Simulation summary

With DFT (r2SCAN), we obtain for the (100) surface of Sc5ZrC4 in C2/m (remark: on (100), next to Sc) a H<sub>2</sub> dissociated-state energy with the fragments next to each other (r2SCAN meta-GGA) of -2.38 eV.
With DFT (r2SCAN), we obtain for Mn<sub>2</sub>GeO<sub>6</sub> in Pmma a volume per atom of 9.2 Å^3/atom.
Calculations on Zr<sub>8</sub>Sc<sub>12</sub>CsB<sub>4</sub>S<sub>18</sub> in Pmm2 with r2SCAN+rVV10 yield a total magnetic moment per atom of 0.00 μB per atom.
With DFT (r2SCAN), we obtain for ordered Rb<sub>0.25</sub>K<sub>0.25</sub>Li<sub>0.5</sub>MnAs in P4/nmm an E<sub>form</sub> of -0.69 eV atom⁻¹.
Calculations on TaIrSn in P42/mmc with DFT (r2SCAN) yield a calculated VBM–CBM gap of 0.59 eV. Experimentally, TaIrSn (F-43m) has an optical gap of 2.4 eV (diffuse reflectance).
With r2SCAN+rVV10, we obtain for brannerite Ti<sub>2</sub>CeO<sub>6</sub> a mass density of 4.97 g/cm^3, a decomposition energy ΔE<sub>d</sub> (compound minus competing phases) of 14 meV/atom and an E<sub>coh</sub> of 6.97 eV atom⁻¹.
With DFT (r2SCAN), we obtain for a (1 0 0) slab of Au<sub>3</sub>AgCu<sub>4</sub> in I4/mmm a WF of 4.60 eV.
With r2SCAN+rVV10, we obtain for a (10-10) slab of BiCaLi<sub>7</sub> in P3m1 a surface energy per unit area of 0.55 J m-2.
With DFT (r2SCAN), we obtain for BaPd3Al2 in P6/mmm a bulk modulus K of 98 GPa.
Calculations on Al<sub>7</sub>Zn<sub>5</sub>Os<sub>4</sub>Dy<sub>3</sub> in P6<sub>3</sub>/mmc with DFT (r2SCAN) yield a volume per atom of 16.7 Å^3/atom.
With r2SCAN+rVV10, we obtain for CsC6 in R-3m a mass density of 3.62 g/cm^3, a decomposition energy ΔE<sub>d</sub> (compound minus competing phases) of -7 meV/atom, an E<sub>coh</sub> of 6.81 eV atom⁻¹ and a D(E<sub>F</sub>) of 0.22 per eV per atom.
With DFT (r2SCAN), we obtain for W<sub>8</sub>CoCu<sub>7</sub>O<sub>32</sub> in P1 a volume per atom of 11.0 Å^3/atom.
Calculations on MgCs<sub>4</sub>S<sub>3</sub> in P-1 with a fit to the RPA's screening (on r2SCAN's bands) yield a range-separation parameter μ of 1.18 Å⁻¹.
With hybrid DFT (HSE06), we obtain for Mo<sub>8</sub>RuMg<sub>23</sub>O<sub>48</sub> in P1 an E<sub>form</sub> of -2.39 eV atom⁻¹.
Calculations on cadmium hydroxyfluoride (Cd(OH)F) in P-3m1 with r2SCAN+rVV10 yield a mass density of 5.47 g/cm^3, a decomposition energy ΔE<sub>d</sub> (compound minus competing phases) of 90 meV/atom and an E<sub>coh</sub> of 3.48 eV atom⁻¹.
Calculations on Ag<sub>7</sub>Pt in Fm-3m with DFT (r2SCAN) yield an E<sub>form</sub> of -0.03 eV atom⁻¹.